Calculated properties

Crystal & Space group & System & Functional & Remark & ω_max(Γ) [cm⁻¹] & measured \\
\hline
PS & C2/c, no. 15 & at p = 2 GPa & PET-MAD-S 1.6+D3(BJ) (machine-learned potential) & without LO-TO splitting & 463 & - \\
Ta2TiNi & P4mm & - & MACE-MPA-0 (machine-learned potential) & without LO-TO splitting & 219 & - \\
HgSe2Sn & Pmmn, no. 59 & - & rVV10 & without LO-TO splitting & 164 & - \\
Cd3GaIn2P3Se3 & Cm, no. 8 & - & DFT-r2SCAN & without LO-TO splitting & 345 & - \\
B2BaS6Si & P1, no. 1 & - & DFT-HSE06 & without LO-TO splitting & 728 & - \\
Cu2HgSnTe4 & I-42m, no. 121 & (001)-plane biaxial strain: +2.25% & DFT-PBEsol & without LO-TO splitting & 180 & - \\
BaNiSn3 & I4mm, no. 107 & (001)-plane biaxial strain: +1% & DFT-r2SCAN & without LO-TO splitting & 189 & - \\
Ba2CdWO6 & I4/m & - & DFT-r2SCAN & without LO-TO splitting & 831 & Ba2CdWO6 (Fm-3m): highest zone-centre phonon 845 cm⁻¹ (powder, Raman) \\
As4Ga5P & Imm2, no. 44 & - & GFN1-xTB (tight binding) & without LO-TO splitting & 312 & - \\
Mo4S2Se5Te & P3m1, no. 156 & lattice parameters set to Ti4S2Se5Te values & rVV10 & without LO-TO splitting & 307 & - \\
KAgC2 & P4/mmm & - & DFT-PBEsol & without LO-TO splitting & 1979 & highest zone-centre phonon 1963 cm⁻¹ (Raman) \\
Hf2N3Na & P-3m1, no. 164 & (0001)-plane biaxial strain: +1% & vdW-DF3-opt2 & without LO-TO splitting & 623 & - \\